Task: estimate the mBEEF result for AlMnO$_{6}$Sc$_{2}$ [R3, rhombohedral].
Answer: DOS near E$_{F}$ (about ±0.2 eV) 0.408 states/eV per atom, spin polarization ratio near the Fermi energy 100 % and highest spin magnetic moment among all atomic sites 3.752 Bohr magnetons

Task: estimate the DD-RSH-CAM result for carbon dioxide phase III.
Answer: computed smallest valence-to-conduction band gap at the same k-point 12.90 eV

Q: What does LDA give for niobium digermanide [I4/mmm, tetragonal] (+1.5% biaxial strain parallel to (001))?
A: The DOS near E$_{F}$ (about ±0.2 eV) is 0.342 states/eV per atom and the Fermi-surface average of v$_{F}$ is 6.545 10⁵ m/s.

Q: What does r²SCAN give for Y2GaAl4Si [Amm2]?
A: The mean atomic volume is 19.0 Å³ per atom.

Task: estimate the r²SCAN+rVV10 result for CCl$_{6}$Ga$_{4}$O [R3m, rhombohedral].
Answer: computed band-gap energy 2.88 eV

Task: estimate the MACE-MPA-0 (machine-learned potential) result for MnFeNi4Ga2 [P4/mmm] (remark: without LO-TO splitting).
Answer: highest Γ-point phonon frequency 265 1/cm

Task: estimate the PET-OMAD-S (machine-learned potential) result for CdAsP [C2] (at 2 GPa).
Answer: mean atomic volume 19.7 Å³ per atom

Task: estimate the rev-vdW-DF2 result for niobium [Im$\bar{3}$m, cubic] (+1.6% biaxial strain parallel to (110)).
Answer: mean atomic volume 18.1 Å³ per atom
Experiment gives unstrained Nb (Im-3m) a volume of 18.07 Å³/atom (diffraction).

Task: estimate the LDA result for ClPTa [Cm, monoclinic] (+2% biaxial strain parallel to (001)).
Answer: computed band-gap energy 0.00 eV

Task: estimate the r²SCAN result for AlC$_{2}$GeMo$_{4}$ [P$\bar{6}$m2, hexagonal] (cell parameters taken from Nb$_{4}$AlGeC$_{2}$).
Answer: bulk modulus B$_{0}$ 138 GPa

Task: estimate the r²SCAN+D3(BJ)-ATM result for α-niobium dioxide ([001], [110] shear strain component = +1.2%).
Answer: ΔE vs. the undeformed cell 0.474 meV atom⁻¹ and shearing stress (τ) 1.119 GPa

Task: estimate the GGA-PBEsol result for MoRu3NiSi7 [Pmm2].
Answer: DOS near E$_{F}$ (about ±0.4 eV) 0.458 states/eV per atom